| compound | space group | system | method | remark | theoretical VBM–CBM gap [eV] | measured |
|---|---|---|---|---|---|---|
| wolframite NiWO4 | - | -2% (010) biaxial strain | HSE06 | - | 3.28 | NiWO4 (P2/c): optical gap = 3.0 eV (from a Tauc plot that assumes an indirect gap, at room temperature, by optical absorption, on a platelet of compacted powder) |
| orthorhombic Ta2W3Ga | Cmmm | same cell size and shape as Ta2W3Sn | r²SCAN | - | 0.00 | - |
| CoPt7 | Fm-3m | - | HSE06 | - | 0.00 | - |
| orthorhombic Co6Fe3Al2In | Immm | under uniaxial strain of -2.25% in the [100] direction | HSE06 | - | 0.00 | - |
| Cs2TiF2I4 | C2/m | - | r²SCAN | - | 1.09 | - |
| Rb4CuAu3O8 | Cm | at 2 GPa | r²SCAN | doubtful: two programs disagree under PBEsol | 0.98 | - |
| rhombohedral C3H12GaN | R3m | - | M06 | - | 7.32 | - |
| monoclinic BaCa4Te3Se2 | Cm | - | r²SCAN | - | 1.97 | - |
| triclinic FeWCl7 | P1 | - | HSE06+D3(BJ) | - | 0.89 | - |
| orthorhombic GeMgSe2 | Cmc2_1 | - | TM | - | 0.27 | - |
| TaNb3Mo3Al | R3 | +0.75% biaxial strain in the (11-20) plane | GGA-PBEsol | - | 0.00 | - |
| orthorhombic Cu2GeSTe2 | Imm2 | sheared by +2.25% between the [100] and [010] axes | HSE06 | - | 0.00 | - |